Computed values

Measurements on bulk SnAg3 (Pmmn) find a band gap of 0 eV (a metal, no gap). Calculations on a (100)-oriented surface of SnAg3 (Pmmn, #59) (film 4.8 angstroms in thickness) with PW91 yield a computed band-gap energy of 0.00 eV. With PBE+U, we obtain for Ba6HfTiO10 (I-42m) (remark: doubtful: the cell and its end members may not have kept one structure) a mixing energy relative to Ba3TiO5 and Ba3HfO5 in the I4/mcm structure of 3.216 meV/atom. When Ta2Si (I4/mcm) is measured, the formation enthalpy is -30 kcal/mol (298 K). With PET-OMAD-S (machine-learned potential), we obtain for Ta2Si (I4/mcm, #140) a formation energy of -0.61 eV per atom. With DFT-PBEsol, we obtain for neutral interstitial O (O_i) in Al2AsPO8 (I-4, #82) (24-atom cell, chemical potentials of the pure elements) a defect formation energy of 1.74 eV. In the lab, WCs2Cl6 (Fm-3m) shows a volume of 29.87 Å³/atom (293 K, diffraction). Calculations on vacancy-ordered double perovskite WCs2Cl6 (Fm-3m, #225) with DFT-PBE yield a cell volume per atom of 32.6 Å3/atom. With PW91, we obtain for Ti3WO8 (Cmmm, #65) (remark: doubtful) a DOS within ~0.4 eV of EF of 0.509 states/eV per atom. Calculations on a Sn substitutional on As (Sn_As) in CoMnLi2As2 (P-4m2, #115) (12.5% Sn doping) with DFT-PBE (remark: doubtful) yield a DOS within ~0.4 eV of EF of 0.549 states/eV per atom, an electron spin polarization in an energy window around EF of -3.55 %, a total magnetization of the cell of 7.314 μB and a maximum local spin moment of 2.580 μB. With PBE+D3(BJ), we obtain for Au2WS4 (P-42m) a formation energy of -0.21 eV per atom. With PET-MAD-S 1.6 (machine-learned potential), we obtain for ordered Ge1.5Sn1.5N4 (Pm, #6) an arithmetic mean of the Voigt and Reuss shear moduli of 49.37 GPa, a Hill Young's modulus EH of 132.3 GPa and a maximum phonon frequency at Γ (simulation cell) of 866.7 cm-1. Calculations on a Sb substitutional on Si (Sb_Si) (site 2 of 2) in ordered Ge0.5Si2.5N4 (I-4, #82) (site fraction 1/10) with MACE-MPA-0 (machine-learned potential) yield a substitution energy of 4.84 eV. With PET-MAD-S 1.6 (machine-learned potential), we obtain for Al2CuIr (P4/mmm, #123) an incompressibility of 154 GPa. Calculations on a neutral vacant S site (Va_S) (site 5 of 5) in Zn5HgS5Te (P3m1, #156) (36-atom simulation cell) with DFT-PBE (remark: doubtful) yield a total magnetization of the cell of 0.125 μB and a maximum local spin moment of 0.010 μB. Calculations on WMo2Hf3N6 (P-62m, #189) with DFT-r2SCAN yield a formation energy of -1.00 eV per atom. With PBE+D3(BJ), we obtain for a (110)-oriented surface of AlAs (film 16.2 angstroms in thickness) a surface energy of 0.96 J/m2. Calculations on a Sn substitutional on Sb (Sn_Sb) in marcasite-type CrSb2 (site fraction 1/16) with vdW-DF-cx (remark: not the ground state) yield a DOS within ~0.4 eV of EF of 0.507 states/eV per atom, an electron spin polarization in an energy window around EF of -8.93 %, a total magnetization of the cell of 23.51 μB and a maximum local spin moment of 3.024 μB. With DFT-HSE06, we obtain for PbSnSTe (R3m) (remark: doubtful: the step to a band edge, which was taken from another method's bands, may not hold here) a computed band-gap energy of 0.59 eV. When CdTe (F-43m) is measured, the formation enthalpy is -22.1 kcal/mol, or -0.479 eV/atom (zincblende). With PBE+D3, we obtain for CdTe (remark: doubtful: it includes the strain energy of another functional's geometry) a formation energy of -0.42 eV per atom. When Zr0.5Ti0.5O2 (alloy, Pbcn) is measured, the band gap is 3.65 eV (diffuse reflectance at room temperature). With PBE0, we obtain for ordered Zr0.5Ti0.5O2 (Pc, #7) a computed widest band gap in the vicinity of the Fermi level of 5.333 eV and a computed energy gap between occupied and unoccupied states of 5.333 eV. Calculations on a P substitutional on Si (P_Si) in C40 CrSi2 (site fraction 1/18) with SevenNet-0+D3(BJ) (machine-learned potential) yield a substitution energy of -0.02 eV. With DFT-PBE, we obtain for a neutral Nb-on-Si antisite (Nb_Si) (site 1 of 2) in LaSi2NbO8 (I-4m2, #119) (36-atom simulation cell) a total magnetization of the cell of 1 μB and a maximum local spin moment of 0.182 μB. With PET-OMAD-S (machine-learned potential), we obtain for a neutral C-on-N antisite (next to 3 Nb and 3 Ta) in TaNbCN (P3m1) (32-atom cell, from the pure elements) a defect formation energy of 1.20 eV. With DFT-PBEsol, we obtain for K2SeS2 (Cmc21, #36) a theoretical density of 2.770 g/cm³, a mean nearest-neighbour distance of 2.633 angstrom, an a-axis length of 7.230 angstrom, a unit-cell edge length b of 10.05 angstrom, a c-axis lattice parameter of 7.301 angstrom and an avg. NN distance (S) of 2.258 angstrom. With DFT-PBEsol, we obtain for the (11-20) surface of wurtzite CuCl (P63mc) (5.6 Å film) an IP of 5.51 eV. With HSE06@PBE, we obtain for a (010)-oriented surface of ordered Sr0.25Ca0.75O (C2/m, #12) (film 3.4 angstroms in thickness) a computed band-gap energy of 3.58 eV.